Simulation summary

## löllingite (iron diarsenide)
r2SCAN+rVV10 results
computed band gap: 0.5 eV
measured: band gap = 0.2 eV (marcasite, single crystal, electrical resistivity)

## PtV3 [P4/mmm]
DFT (r2SCAN) results
density: 10.43 g/cm³
cohesive energy: 5.26 eV/atom

## BeCa2Rh2 [C2/c]
DFT (r2SCAN) results
computed band gap: 0.0 eV

## Ge3Y [Pm-3m]
DFT (r2SCAN) results
net magnetic moment: 0.0 μB per atom

## B4ScTi [P6/mmm]
DFT (r2SCAN) results
volume: 9 Å³ per atom

## Br6Ni2Pd [P-3m1]
r2SCAN+rVV10 results
net magnetic moment: 0.0 μB per atom

## TiO2 [C2/m]
r2SCANh results
volume: 13 Å³ per atom
measured: TiO2 (P42/mnm): volume = 10.41 Å³/atom (diffraction)

## VP2O7 [Fdd2]
r2SCAN+rVV10 results
volume: 12 Å³ per atom
measured: VP2O7 (P21): volume = 12.38 Å³/atom (diffraction)